{"compound": "MoO4Pt", "space_group": "P2/c, #13", "method": "PET-MAD-S 1.6 (machine-learned potential)", "volume [Å³/atom]": 11.1}
{"compound": "TaW7", "space_group": "C2/m, #12", "method": "DFT (r2SCAN)", "volume [Å³/atom]": 16.1}
{"compound": "Ag2BaS3SeSi", "space_group": "Cmm2, #35", "method": "DFT-PBEsol", "volume [Å³/atom]": 22.9}
{"compound": "ordered FePd6Zn0.5Hg0.5", "space_group": "I4/mmm, #139", "system": "spins alternating (101) planes", "method": "DFT-PBEsol", "volume [Å³/atom]": 14.5}
{"compound": "Ni7Pd2Pt2", "space_group": "C2/m, #12", "method": "PET-OMat-S (machine-learned potential)", "volume [Å³/atom]": 12.6}
{"compound": "CuBiS2", "space_group": "R-3m", "method": "SevenNet-0 (machine-learned potential)", "volume [Å³/atom]": 20.0, "experimental value": "CuBiS2 (Pnma): volume 21.85 Å³/atom (diffraction)"}
{"compound": "FrCrF6", "space_group": "R-3m", "system": "no spin", "method": "DFT (r2SCAN)", "volume [Å³/atom]": 18.0}
{"compound": "GaMnPd2", "space_group": "Fm-3m, #225", "system": "at 10 GPa", "method": "DFT-PBEsol", "volume [Å³/atom]": 13.5}
{"compound": "CuMn2Pd5", "space_group": "I4/mmm, #139", "method": "DFT (r2SCAN)", "volume [Å³/atom]": 14.5}
{"compound": "AlB3N3P", "space_group": "Amm2, #38", "method": "vdW-DF3-opt2", "volume [Å³/atom]": 8.7}
{"compound": "Al4Ru2TaTi", "space_group": "P4mm, #99", "method": "PET-OMat-S (machine-learned potential)", "volume [Å³/atom]": 15.9}
{"compound": "Hf2NbS10Zr2", "space_group": "P3m1, #156", "system": "at 2 GPa", "method": "r2SCAN+D3(BJ)", "volume [Å³/atom]": 20.8}